Formula	Symmetry	Case	Functional	Result	measured
rock-salt GeS	Fm3̄m	-	PET-MAD-S 1.6 (machine-learned potential)	formation energy -0.17 eV/atom	GeS (Pnma): formation enthalpy -69 kJ/mol, or -0.358 eV/atom (298 K)
LiRhGa₂	Fm3̄m	-	PET-OMAD-S (machine-learned potential)	volume 13.4 Å³/atom	volume 13.55 Å³/atom (diffraction)
Ge₃Si₅C₄	Pm	-	LDA	density of states within about 0.4 eV of the Fermi level 0.171 states/eV per atom	-
SnBr₂	-	ultrathin sheet	PBEsol	lowest optical phonon at the zone centre (negative if imaginary) 64.30 cm⁻¹	-